formula  symmetry  system  functional  remark  result  experimental value
Cd3SeTe2  P3m1  neutral Te vacancy (site 2 of 4), 36-atom cell  DFT-PBEsol  -  mean outward NN displacement Δr around the defect -0.434 Å; largest displacement of a host atom 0.887 Å  -
bulk Janus 3R-MoSSe  -  2D slab, 2 layers  DFT (LDA)  doubtful  EA 5.01 eV  -
KSnAs  P63mc  (10-10) surface, 10.7 Å film  hybrid DFT (HSE06)  -  calculated band gap 0.00 eV  bulk KSnAs (P63mc): optical gap 0.65 eV (from a Tauc plot for an indirect gap, at an unstated temperature, by diffuse reflectance)
TaTiGe2Si2  #5  (100) surface, 10.6 Å film  DFT-PBE  -  calculated band gap 0.00 eV  -
FeZnTe2  #164  -  DFT-PBEsol  -  lattice parameter a 4.164 Å; unit-cell edge length c 5.126 Å; density 8.122 g/cc; mean nearest-neighbour distance 2.598 Å; shortest interatomic distance d_min 2.563 Å  -
ordered Hf0.75Zr0.25S2  #164  neutral point defect V_{S} (site 1 of 4), 36-atom cell, from the pure elements  SevenNet-0+D3(BJ) (machine-learned potential)  -  ΔE_f 3.33 eV  -
zinc-blende CdSe  -  neutral point defect Se_{Cd}, 32-atom cell  HSE06@PBE  -  calculated widest DOS gap near the Fermi level E_F 1.220 eV; calculated E_LUMO − E_HOMO 1.220 eV  undoped CdSe (sphalerite, F-43m): band gap 1.7 eV (300 K, direct)
Ga2AlScO6  #146  -  SevenNet-l3i5 (machine-learned potential)  -  ΔE_mix vs. R-3 AlGaO3 and R-3 ScGaO3 21.29 meV/atom  -